DFT results

- wurtzite GaN in P63mc: PBE volume 12 Å³/atom [experimental value: volume 11.52 Å³/atom (diffraction)]